Q: What does GGA-PBEsol give for zinc-blende GaAs (space group F-43m) (+1.2% biaxial strain in the (001) plane)?
A: The average volume per atom is 23.0 Å3/atom.
As measured, unstrained GaAs (F-43m) has a volume of 22.59 Å³/atom (diffraction).